ordered YAs0.25P0.5Sb0.25 (space group Imma), Imma order with 46% unlike pairs | DFT-r2SCAN | energy relative to the Cmmm order -21.01 meV/atom
Ti2PtSe6 (space group C2/m), at 4.5 GPa | rVV10 | volume 21.1 Å³/atom
K2In2S3Te (space group C2) | DFT-r2SCAN | volume 32.0 Å³/atom
CrPd (space group P4/mmm) | SOGGA | density of states within about 0.4 eV of the Fermi level 1.153 states/eV per atom | largest spin moment on one atom 2.075 μB | magnetocrystalline anisotropy (positive for an easy axis) 0.032 meV/atom | magnetocrystalline anisotropy per volume (positive for an easy axis) 0.385 MJ/m³ | orbital moment of the most magnetic element -0.008 μB
Rb2FeSe2O6 (space group R-3m) | DFT-PBEsol | elastic constant C44 13.68 GPa | largest spin moment on one atom 3.493 μB | Poisson's ratio (Hill average) 0.313 | longitudinal speed of sound in a polycrystal 4.353 km/s | transverse speed of sound in a polycrystal 2.272 km/s | elastic Debye temperature 301.9 K
H2Mg2O3 (space group P-3m1) | rev-vdW-DF2 | bulk modulus 64 GPa
Ag2HgSnSTe3 (space group Cm) | PET-OMat-S (machine-learned potential) | formation energy -0.17 eV/atom
TaNb2Si2 (space group P4/mbm), -0.8% biaxial strain in the (110) plane | TM | density of states within about 0.2 eV of the Fermi level 0.607 states/eV per atom
TaW5Mo (space group Fmm2), -1.5% biaxial strain in the (001) plane | DFT-r2SCAN | longest distance from Ta to its first shell of neighbours 2.821 Å | strain normal to the (001) plane 1.307 %
Na2MgH4 (space group I4/mmm) | DFT-PBEsol | bulk modulus 31 GPa
chalcopyrite zinc tin phosphide | PET-MAD-S 1.6 (machine-learned potential) | volume 22.7 Å³/atom
NbIrCo2 (space group Amm2), +2% uniaxial strain along [010], other dimensions held | DFT-r2SCAN | density of states within about 0.2 eV of the Fermi level 0.776 states/eV per atom | energy relative to the unstrained cell 6.993 meV/atom | uniaxial stress, positive in tension 8.728 GPa
wolframite-type magnesium molybdate (space group P2/c) | DFT-HSE06 | onset of strong absorption (10 per μm) 4.241 eV | reflectance at 589 nm 15.70 % | refractive index at 589 nm 2.313 | extinction coefficient at 589 nm 0.000 | refractive index at 193 nm 1.822 | extinction coefficient at 193 nm 1.578; vs observed: MgMoO4 (C2/m): refractive index 1.83 (powder, at 589 nm, middle principal value, grain immersion in white light)
VReFe4 (space group F-43m), +2% biaxial strain in the (001) plane, other dimensions held | MACE-MPA-0 (machine-learned potential) | energy relative to the unstrained cell 14.27 meV/atom | mean in-plane stress, positive in tension 8.968 GPa
Hf2Zr3N4 (space group P-3m1), at 3 GPa | TM | volume 12.9 Å³/atom
IrMoO5 (space group Pmma) | DFT-PBEsol | volume 11.3 Å³/atom
MnCo3Pt2Ni2 (space group P-4m2) | DFT-HSE06 | net magnetic moment 1.54 μB/atom
ordered CoZnSn0.5Ge0.5 (space group Amm2) | DFT-r2SCAN | lattice constant a 4.293 Å | lattice constant b 5.380 Å | lattice constant c 8.095 Å | density 7.815 g/cm³ | mean distance to the nearest neighbour 2.434 Å
ScNi4Co (space group F-43m) | DFT-r2SCAN | density of states within about 0.2 eV of the Fermi level 0.934 states/eV per atom | spin polarisation near the Fermi level -67.61 % | largest spin moment on one atom 1.874 μB
Ir2ZnAl (space group Pm-3m) | rVV10 (remark: doubtful: it includes the strain energy of another functional's geometry) | energy relative to the Fm-3m order -7.490 meV/atom
Si5C3Ge2 (space group P3m1) | DFT-PBEsol | formation energy 0.25 eV/atom
CdY (space group Pm-3m), on the lattice of ZnY | PET-MAD-S 1.6 (machine-learned potential) | shear modulus (Hill average) 35.69 GPa | Young's modulus (Hill average) 94.48 GPa | elastic constant C11 109.4 GPa | elastic constant C12 79.23 GPa | elastic constant C44 62.70 GPa | Poisson's ratio (Hill average) 0.324
RbBeAs (space group P63/mmc) | DFT-r2SCAN | calculated smallest direct gap 1.147 eV
arsenic trisulfide (As2S3) (space group P-1), +2% biaxial strain in the (001) plane, other dimensions held | MACE-MPA-0+D3(BJ) (machine-learned potential) | energy relative to the unstrained cell 3.263 meV/atom | mean in-plane stress, positive in tension 1.005 GPa